Computed values

kyawthuite (BiSbO4) [C2/c] by vdW-DF2 -> V/N 14.5 Å3/atom [measured: volume = 12.86 Å³/atom (293 K, diffraction)]
full-Heusler Ni2HfSn [Fm-3m] by PBEsol -> V/N 14.9 Å3/atom [measured: volume = 15.19 Å³/atom (diffraction)]